First-principles data

trigonal Te, (0001) biaxial strain, ε = +2% | PET-OMat-S (machine-learned potential) | volume 35.9 A^3/atom; vs experiment: unstrained Te (P3221): volume = 33.77 Å³/atom (diffraction)
18H-SiC, (11-20) biaxial strain, ε = -2% | DFT-PBEsol | volume 10.0 A^3/atom; vs experiment: unstrained SiC (24-layer polytype, R3m): volume = 10.37 Å³/atom (diffraction)
AuSbH4 in Cmmm, P = 4.5 GPa | PBE+D3(BJ) | volume 10.8 A^3/atom
Co7Ti4Ge6 in Im-3m | DFT (LDA) | volume 12.3 A^3/atom
NbTa2TiO8 in Cmmm | DFT (r2SCAN) | volume 11.5 A^3/atom
SiPb in F-43m | SevenNet-l3i5 (machine-learned potential) | volume 32.0 A^3/atom
ordered AlP0.5As0.5 in R3m, P = 6 GPa | DFT (LDA) | volume 19.9 A^3/atom
HfCrAs4 in Cm | DFT-PBEsol | volume 17.1 A^3/atom